Simulation summary

AM05+U run on CuGaSSe (Cc), -1.2% biaxial strain in the (100) plane finished: calculated E_g (direct) = 1.227 eV; vs observed: unstrained CuGaSSe (I-42d): optical gap 1.92 eV (absorption)
WC run on La2O3 (P6/mmm), initial structure: P321 finished: volume = 22.5 A^3/atom; vs observed: La2O3 (Ia-3): volume 18.62 Å³/atom (diffraction)
DFT (PBE) run on Ba2PbSnO6 (Fm-3m), with the lattice vectors of Ba2TiSnO6 finished: mean nearest-neighbor separation = 2.200 angstrom, average nearest-neighbor distance at the 6-coordinate Pb site = 2.097 angstrom
MACE-MPA-0 (machine-learned potential) run on ErCoAgB2 (I-4m2) finished: enthalpy of formation = -0.10 eV/atom
DFT (PBE) run on Ta (Im-3m), (001) biaxial strain, ε = -1% finished: volume = 18.1 A^3/atom; vs observed: unstrained Ta (Im-3m): volume 18.01 Å³/atom (diffraction)
DFT (LDA) run on MnCoAs4 (P2/m) (remark: doubtful: it includes the strain energy of another functional's geometry) finished: enthalpy of formation = -0.29 eV/atom
DFT (PBEsol) run on PdIn4 (C2/m) finished: average nearest-neighbor distance at the 6-coordinate Pd site = 2.744 angstrom
GFN1-xTB (tight binding) run on ordered Si1.5Ge0.5C (P3m1) (remark: doubtful: it relaxed to a cell whose proportions differ from the given one's by over 8%) finished: density of states N(E) averaged over approximately E_F ± 0.2 eV = 0.109 states/eV per atom, G_H = 74.93 GPa, VRH Young's modulus = 189.5 GPa, elastic stiffness constant C11 = 227.2 GPa, elastic stiffness constant C12 = 61.90 GPa, elastic stiffness constant C13 = 83.34 GPa